Hf$_{2}$O$_{9}$Pb$_{3}$Ti (space group Pm)
functional: MACE-MPA-0+D3(BJ) (machine-learned potential)
frequency of the lowest Γ-point optical mode (negative values denote imaginary frequencies): -71.52 cm⁻¹

MoSSe$_{3}$Te$_{2}$W$_{2}$, freestanding sheet, biaxial strain ε$_{∥}$ = -1.5%
functional: SCAN
remark: doubtful
ionization potential (IP): 5.04 eV

S$_{3}$SeSnTa, freestanding sheet, biaxial strain ε$_{∥}$ = +2%
functional: LDA
DOS near E$_{F}$ (about ±0.2 eV): 0.350 states/eV per atom

W4Se7Te (space group Cm), +2.4% biaxial strain in the (100) plane
functional: PBE+D3(BJ)
unit-cell edge length a: 26.33 Å
unit-cell parameter b: 3.387 Å
cell parameter along the c axis: 5.860 Å
mass per unit volume: 9.227 g/cm³
average nearest-neighbor distance ⟨d$_{NN}$⟩: 2.566 Å
shortest Te–neighbor distance in the first coordination shell: 2.719 Å

GeLa$_{2}$MgO$_{6}$ (space group P4/mmm)
functional: MACE-MPA-0 (machine-learned potential)
formation enthalpy: -2.89 eV atom⁻¹

CsCl-type BrCs
functional: GLLB-SC
computed electronic band gap: 8.19 eV
measured: band gap = 7.3 eV

Ga$_{6}$S$_{2}$Se$_{3}$Te (space group P321), -3.6% biaxial (0001) strain at constant perpendicular cell length
functional: PBE+D3(BJ)
computed electronic band gap: 1.27 eV

CrFe$_{3}$O$_{8}$Zn$_{2}$ (space group R$\bar{3}$m)
functional: PBE+U
average volume per atom: 11.1 A^3/atom

AuSi$_{3}$Sr (space group I4mm)
functional: PBE+D4
average volume per atom: 19.0 A^3/atom

SnSiGe2O8 (space group P2/m)
functional: PBE
average volume per atom: 10.0 A^3/atom

layered hexagonal AlN (space group P6$_{3}$/mmc), P63/mmc starting geometry
functional: PW91
incompressibility: 206 GPa
measured: AlN (P63mc): bulk modulus = 201 GPa

GeO$_{8}$Si$_{2}$Sn (space group P1), +0.8% strain applied along the [001] axis
functional: PBE
unit-cell edge length a: 5.348 Å
unit-cell parameter b: 5.565 Å
cell parameter along the c axis: 7.385 Å
mass per unit volume: 2.930 g/cm³
average nearest-neighbor distance ⟨d$_{NN}$⟩: 1.680 Å
shortest Sn–neighbor distance in the first coordination shell: 1.935 Å